First-principles data

cubic BaZrO3 [Pm-3m]
functional: revPBE+D3
remark: the highest polar mode's
TO phonon at Γ: 491 cm⁻¹

CdO [Fm-3m]
functional: DFT (PBEsol)
volume: 12.9 Å³/atom
measured: volume 12.94 Å³/atom (diffraction)